Calculated properties

A Zn substitutional on Al in FePdAl2 (space group P4/mmm) (1 in 16) was studied in GGA-PBEsol, where its substitution energy E_sub equals 1.00 eV.
Within GGA-PBEsol, a neutral Ca-on-Pt antisite (12-fold site) in CaPt5Sb (space group P-1) (42-atom cell) is found to have an avg. 1NN radial relaxation around the defect (+ outward, − inward) of 0.088 Å and a maximum host-atom displacement of 0.268 Å.
Within r²SCAN, the BaGa2Al4 (1 0 0) surface (space group Cmmm) (9.0 Å film) is found to have a vacuum work function of 3.58 eV.
A Rb substitutional on K in pyrochlore KNbO3 (1 in 8) was studied in SCAN, where its theoretical largest eigenvalue gap in the neighborhood of the Fermi level equals 3.565 eV and its theoretical gap between the highest occupied and lowest unoccupied levels equals 3.565 eV.
Measurements on SnO2 (tetragonal, P42/mnm) find a formation enthalpy of -577.6 kJ/mol (298.15 K). Within MACE-MPA-0 (machine-learned potential), SnO2 (space group P63/mmc) is found to have an E_f of -1.36 eV/atom.
TaNbMoP3 (space group Cm) was studied in r²SCAN, where its V/N equals 15.4 Å^3/atom.
Sc4RuZn (space group P4/mmm) was studied in GGA-PBEsol, where its lowest Γ-point phonon frequency excluding acoustic modes (imaginary reported as negative) equals 76.91 cm⁻¹.
Within r2SCAN+rVV10, a S substitutional on I in Cr2Se2ClI (space group Pmm2) (1 in 4) is found to have a theoretical largest eigenvalue gap in the neighborhood of the Fermi level of 0.230 eV and a theoretical gap between the highest occupied and lowest unoccupied levels of 0.230 eV.
Experiment gives NbPtGe (Pnma) a band gap of 0 eV (metallic, no gap). Within HSE03, NbPtGe (space group P21/m) is found to have a theoretical bandgap energy of 0.00 eV.
Within HISS, VSnSe4 (space group P-1) is found to have a DOS within ~0.4 eV of EF of 0.394 states/eV per atom, a DOS spin polarization near EF of 43.84 % and a maximum local spin moment of 1.922 μ_B.
K2Sr2Ge2O7 (space group P-3) was studied in r²SCAN, where its CBM effective mass equals 0.46 m_e.
Within EV93, the Ni2Sn3 (10-11) surface (space group R-3c) (10.5 Å film) is found to have a vacuum work function of 3.66 eV.
Within HSE, a neutral Ni self-interstitial in TaNiTe2 (space group Pmna) (32-atom cell, from the pure elements) (remark: doubtful: it includes the strain energy of another functional's geometry) is found to have a ΔEf of 0.47 eV.
Within r²SCAN, a Cd substitutional on Ga in BaGaBO3F2 (space group P63/m) (1 in 6) is found to have a total spin magnetic moment of the cell of 1 μ_B and a maximum local spin moment of 0.155 μ_B.
A Pd substitutional on Au in Sc2AuAl3 (space group R-3m) (1 in 8) was studied in GGA-PBEsol, where its substitution energy E_sub equals -0.48 eV.
Neutral interstitial N in Ag14GaGe (space group Amm2) (32-atom cell, from the pure elements) was studied in HSE (remark: doubtful: it includes the strain energy of another functional's geometry), where its ΔEf equals 2.39 eV.
Within GGA-PBEsol, a Li substitutional on Cu in Sc6Cu2O (space group P21/c) (1 in 8) is found to have a theoretical gap between the highest occupied and lowest unoccupied levels of 0.000 eV.
Within GAM, BaIrSbO6 (space group P312) is found to have a net magnetization of 0.22 μB/atom.
Co2B2O5 (space group P-1) was studied in AK13, where its maximum local spin moment equals 2.745 μ_B.
CsKSnF6 (space group C2) was studied in GGA-PBEsol, where its V/N equals 22.6 Å^3/atom.
the ordered InP0.8As0.2 (11-20) surface (space group R-3m) (3.9 Å film) was studied in GGA-PBEsol, where its E_surf equals 0.59 J m⁻².
Neutral antisite Y on the Al sublattice in CaY2AlO (space group P4/mmm) (30-atom cell) was studied in LDA, where its DOS within ~0.4 eV of EF equals 0.696 states/eV per atom.
A 2D sheet of HfVSnS6 (space group Cm) (1 layer) was studied in rVV10, where its E_vac − E_CBM equals 6.07 eV.
Within PET-OMAD-S (machine-learned potential), Sc4As3S (space group Cmmm) is found to have a V/N of 19.2 Å^3/atom.